{"formula": "eta-AuSn4", "sg": "Ccce", "observed": "AuSn4 (Aea2): volume = 24.84 Å³/atom (diffraction)", "xc": "DFT (PBEsol)", "volume [Å³/atom]": 24.9}
{"formula": "BaRhPt2Ga4(10-10) surface", "sg": "R-3m", "case": "4.9 Å thick film", "xc": "HISS", "density of states within about 0.2 eV of the Fermi level [states/eV per atom]": 0.347}
{"formula": "Zr2BTe", "sg": "P63/mmc", "xc": "DFT (PBEsol)", "lattice constant a [Å]": 3.607, "lattice constant c [Å]": 13.28, "density [g/cm³]": 7.122, "mean distance to the nearest neighbour [Å]": 2.556, "shortest distance between two atoms [Å]": 2.429}
{"formula": "RuNi3Al4", "sg": "P4/mmm", "case": "substitutional Cu impurity at the Ni site (CuNi) (next to 8 Al and 6 Ni), on 1 of 12 sublattice sites", "xc": "HSE06 hybrid DFT", "substitution energy [eV]": 1.13}
{"formula": "Mg2Pt5P2", "sg": "P4/mmm", "xc": "MS-B86bl", "density of states within about 0.4 eV of the Fermi level [states/eV per atom]": 0.259}
{"formula": "ordered Ga0.75Al0.25P0.5As0.5", "sg": "Fmm2", "xc": "GFN1-xTB (tight binding)", "bulk modulus [GPa]": 60}
{"formula": "In2GaBSb4", "sg": "Pmm2", "case": "substitutional Pb impurity at the In site (PbIn), on 1 of 8 sublattice sites", "xc": "DFT (PBEsol)", "density of states within about 0.4 eV of the Fermi level [states/eV per atom]": 0.181}
{"formula": "RhNi4Al5", "sg": "P4/mmm", "case": "(110) surface, 8.2 Å film", "xc": "vdW-DF3-opt2", "work function [eV]": 4.96}
{"formula": "MgRh2Ni", "sg": "I-4m2", "case": "neutral Mg-on-Rh antisite (MgRh) (site 1 of 2), 32-atom supercell", "xc": "OFR2", "density of states within about 0.4 eV of the Fermi level [states/eV per atom]": 0.969}
{"formula": "BaTiV2O8", "sg": "P-3m1", "xc": "GW (G0W0 from r2SCAN)", "calculated band gap [eV]": 4.28}
{"formula": "CoPt2Cu", "sg": "R3m", "case": "(11-20) surface, 8.0 Å film", "xc": "DFT (PBEsol)", "surface energy [J/m2]": 2.30}
{"formula": "MoO2", "sg": "Fm-3m", "case": "(111) surface, 8.5 Å film", "xc": "r2SCAN meta-GGA", "largest spin moment on one atom [μB]": 1.431}
{"formula": "Mg3Cd3S2Se4", "sg": "Cm", "case": "neutral Se vacancy (site 4 of 4), 36-atom cell", "xc": "DD-RSH-CAM", "calculated widest gap near the Fermi level [eV]": 3.106, "calculated gap between filled and empty levels [eV]": 3.106}
{"formula": "Sc5PtAu4", "sg": "P4/mmm", "xc": "r2SCAN meta-GGA", "lattice constant a [Å]": 3.387, "lattice constant c [Å]": 16.60, "density [g/cm³]": 10.53, "mean distance to the nearest neighbour [Å]": 2.901, "shortest distance between two atoms [Å]": 2.861}
{"formula": "Mg2RuFeO6", "sg": "R3", "case": "neutral Ru-on-Fe antisite, 40-atom cell", "xc": "r2SCAN meta-GGA", "remark": "doubtful", "largest spin moment on one atom [μB]": 3.923}
{"formula": "LiBaInCl6", "sg": "P312", "case": "substitutional Se impurity at the Cl site (SeCl), x_Se = 16.7%", "xc": "TPSSh", "calculated gap between filled and empty levels [eV]": 1.797, "net spin moment of the cell [μB]": 1, "largest spin moment on one atom [μB]": 0.512}
{"formula": "BaSnZnSb2", "sg": "Cmc21", "xc": "DFT-LDA", "volume [Å³/atom]": 29.5}
{"formula": "Ni2AuSn2", "sg": "P3m1", "case": "neutral Ni-on-Au antisite, 30-atom cell", "xc": "HSEsol", "density of states within about 0.4 eV of the Fermi level [states/eV per atom]": 0.310}
{"formula": "Rh2Pt3(101) surface", "sg": "I4/mmm", "case": "8.1 Å thick film", "xc": "vdW-DF2", "density of states within about 0.2 eV of the Fermi level [states/eV per atom]": 1.936}
{"formula": "ScPtGaAl(010) surface", "sg": "Cmc21", "case": "9.7 Å thick film", "xc": "HSE06 hybrid DFT", "remark": "doubtful: it includes the strain energy of another functional's geometry", "surface energy [J/m2]": 1.58}
{"formula": "MgPb2Sn2Se5", "sg": "Imm2", "case": "neutral Se-on-Pb antisite (SePb) (site 2 of 2), 30-atom simulation cell, with respect to the elemental phases", "xc": "HSE06 hybrid DFT", "remark": "doubtful: it includes the strain energy of another functional's geometry", "formation energy [eV]": 2.00}
{"formula": "Ga3Al2B3P8", "sg": "P222", "case": "neutral O interstitial (O_i), 32-atom supercell", "xc": "HSE06 hybrid DFT", "calculated widest gap near the Fermi level [eV]": 1.743, "calculated gap between filled and empty levels [eV]": 1.743}
{"formula": "Mg2PbMnO6", "sg": "R3", "case": "neutral O vacancy (site 2 of 2), 40-atom cell", "xc": "EV93", "calculated widest gap near the Fermi level [eV]": 0.772, "calculated gap between filled and empty levels [eV]": 0.772}
{"formula": "RuCoNiAl(100) surface", "sg": "I-4m2", "case": "5.4 Å thick film", "xc": "DFT (PBEsol)", "density of states within about 0.2 eV of the Fermi level [states/eV per atom]": 1.460, "spin polarisation near the Fermi level [%]": -37.52, "largest spin moment on one atom [μB]": 1.376}
{"formula": "ScPt2Ag", "sg": "I4/mmm", "case": "substitutional Li impurity at the Ag site (LiAg), on 1 of 8 sublattice sites", "xc": "r2SCAN+SOC", "density of states within about 0.4 eV of the Fermi level [states/eV per atom]": 0.328}
{"formula": "MgBeSn2P4", "sg": "I-4", "xc": "r2SCAN meta-GGA", "bulk modulus [GPa]": 71}
{"formula": "Ag2SiSe3(100) surface", "sg": "Cmc21", "case": "12.0 Å thick film", "xc": "DFT (PBEsol)", "ionization energy [eV]": 5.38}
{"formula": "TaNbW2", "sg": "P4/mmm", "xc": "r2SCAN+SOC", "density of states within about 0.4 eV of the Fermi level [states/eV per atom]": 0.750}
{"formula": "RbLiCdS2", "sg": "C2/m", "case": "(010) surface, 8.4 Å film", "xc": "HSE06 hybrid DFT", "calculated smallest direct gap [eV]": 2.828}
{"formula": "TiGeO4(001) surface", "sg": "P21/c", "case": "9.8 Å thick film", "xc": "DFT (PBEsol)", "surface energy [J/m2]": 1.20}
{"formula": "BaSr2Te2S", "sg": "C2/c", "xc": "HSE12s", "volume [Å³/atom]": 36.1}
{"formula": "Pb2AuI7", "sg": "P-1", "case": "neutral Pb vacancy (VPb), 30-atom simulation cell, with respect to the elemental phases", "xc": "HSE06 hybrid DFT", "remark": "doubtful: it includes the strain energy of another functional's geometry", "formation energy [eV]": 2.96}